Computed values

Formula & Symmetry & System & Theory & Remark & Result & observed \\
\hline
tetragonal BaAgN₂ & P4/mmm & - & PBEsol & - & ρ × λ (directional average) 10.02 10⁻¹⁶ Ω m²; ρλ figure of merit for basal-plane transport 8.583 10⁻¹⁶ Ω m²; c-axis resistivity scaling figure of merit (ρ0λ) 15.07 10⁻¹⁶ Ω m²; Poisson's ratio (Voigt–Reuss–Hill average) 0.347; longitudinal sound velocity vl (polycrystalline) 4.255 km s⁻¹; polycrystalline shear wave velocity 2.059 km s⁻¹ & - \\
Sn4SSeTe2 & R-3m & on the lattice of Pb4SSeTe2 & B3LYP+SOC & - & calculated Eg (direct) 0.828 eV & - \\
cubic HgAl₂ & Fm3̄m & keeping the AuAl₂ lattice & HSE06 & - & lowest optical phonon frequency at Γ (imaginary shown as negative) 251.0 cm^-1 & - \\
cubic MgCaScIn & F4̄3m & - & r²SCAN & - & average volume per atom 25.3 Å³ per atom & - \\
TiN & P-62m & - & LDA & - & average volume per atom 10.1 Å³ per atom & TiN (Fm-3m): volume = 9.49 Å³/atom (diffraction) \\
NaBVO4 & I-4 & - & PBEsol & - & polycrystalline shear wave velocity 3.212 km s⁻¹; Debye characteristic temperature from elastic data 464.5 K & - \\
cubic Zr₂CrAu & Fm3̄m & - & HSE12s & doubtful: a missing or small moment may come from starting with too little spin, or none & bulk modulus B0 144 GPa & - \\
cubic TiCu₃ & Pm3̄m & - & EAM (force field) & without LO-TO splitting & highest Γ-point phonon frequency 294 cm^-1 & - \\
Sn3PbSSe2Te & Pmm2 & - & PET-OMat-S (machine-learned potential) & - & E_f -0.41 eV/atom & - \\
monoclinic ordered BeZnS₀.₅Te₁.₅ & Pm & - & r²SCAN & - & lowest optical phonon frequency at Γ (imaginary shown as negative) 54.67 cm^-1 & - \\
cubic CsRbNaIrCl₆ & F4̄3m & - & mBJ & - & directional harmonic mean hole mass ⟨1/mh*⟩⁻¹ 3.625 m_e & - \\
tetragonal YScZn₂ & P4/mmm & - & PET-MAD-S 1.6 (machine-learned potential) & - & E_f -0.42 eV/atom & - \\
cubic ReSi (rhenium monosilicide) & P2₁3 & - & HSE12s & - & average volume per atom 13.3 Å³ per atom & volume = 13.61 Å³/atom (diffraction) \\
monoclinic YAgO₂ & C2/m & - & PBEsol & doubtful: it relaxed to a cell whose proportions differ from the given one's by over 8% & elastic stiffness c13 83.36 GPa; elastic stiffness c33 267.8 GPa; elastic stiffness c44 10.30 GPa; Poisson's ratio (Voigt–Reuss–Hill average) 0.378 & - \\
Ag2PbCl4 & C2/m & - & GFN1-xTB (tight binding) & without LO-TO splitting & highest Γ-point phonon frequency 266 cm^-1 & - \\
monoclinic ordered In₀.₅Ga₀.₂₅Al₀.₂₅As₀.₇₅P₀.₂₅ & Cm & +2% (001) biaxial strain & r²SCAN & - & total energy per atom referenced to zero strain 7.260 meV/atom; mean in-plane stress σ∥ (positive = tensile) 2.296 GPa & - \\
cubic Ru₇Cu & Fm3̄m & - & GFN1-xTB (tight binding) & without LO-TO splitting & highest Γ-point phonon frequency 157 cm^-1 & - \\
Ti2InC & R3m & - & HSE06 & - & average volume per atom 14.9 Å³ per atom & - \\
orthorhombic AlPO₄ (aluminum orthophosphate) & Cmmm & - & HSE12 & - & calculated Eg (direct) 5.896 eV & - \\
monoclinic ordered La₂Ti₂Si₀.₅Ge₀.₅O₉ & Cm & - & HISS & doubtful & effective mass of electrons 2.03 m_e & - \\
orthorhombic ordered Sc₀.₇₅In₀.₂₅N & Cmmm & +4.5% equibiaxial strain in (001), other strain components zero & r²SCAN & - & ⟨dNN⟩ 2.314 Å; shortest bond length from N to its first coordination sphere 2.291 Å; maximum first-shell bond length around nitrogen 2.451 Å & - \\
α-zinc pyrovanadate & - & - & SevenNet-0 (machine-learned potential) & - & average volume per atom 14.1 Å³ per atom & Zn2V2O7 (C2/m): volume = 12.71 Å³/atom (diffraction) \\
monoclinic MgAl₂Se₃S & Cm & - & r²SCAN & - & average volume per atom 24.4 Å³ per atom & - \\
stannite Ag₂CdSnS₄ & - & - & r²SCAN & - & average volume per atom 24.6 Å³ per atom & - \\
hexagonal MgPdO₃ & P6₃22 & - & r²SCAN & without LO-TO splitting & highest Γ-point phonon frequency 616 cm^-1 & - \\
cubic Laves phase NbCr₂ & - & +1.5% equibiaxial strain in (001), other strain components zero & r²SCAN & - & N(E) within ~0.2 eV of EF 1.011 states/eV per atom; total energy per atom referenced to zero strain 9.623 meV/atom; mean in-plane stress σ∥ (positive = tensile) 7.234 GPa & - \\
monoclinic LiCu₂VSeS₃ & Cm & - & r²SCAN & - & E_f -0.88 eV/atom & - \\
SrLa2Se3 & P-3m1 & - & PBEsol & - & elastic stiffness c33 92.15 GPa; elastic stiffness c44 53.41 GPa; directionally averaged bare plasma frequency 3.099 eV; ωp (basal plane) 3.544 eV; c-axis Drude plasma frequency 1.923 eV; ρ × λ (directional average) 26.31 10⁻¹⁶ Ω m² & - \\
rhombohedral LaRhCo₂ & R3̄m & - & SevenNet-0 (machine-learned potential) & - & E_f -0.18 eV/atom & - \\
hexagonal TaRhFe & P6₃/mmc & - & PBEsol & - & E_f -0.29 eV/atom & - \\
tetragonal Cs₂ZnH₄ & I4/mmm & - & PET-OMat-S (machine-learned potential) & - & average volume per atom 19.4 Å³ per atom & - \\
tetragonal MgAl₄ & I4/m & - & MACE-MPA-0 (machine-learned potential) & - & elastic stiffness c44 29.73 GPa; Poisson's ratio (Voigt–Reuss–Hill average) 0.340; longitudinal sound velocity vl (polycrystalline) 6.521 km s⁻¹; polycrystalline shear wave velocity 3.211 km s⁻¹; Debye characteristic temperature from elastic data 413.5 K & - \\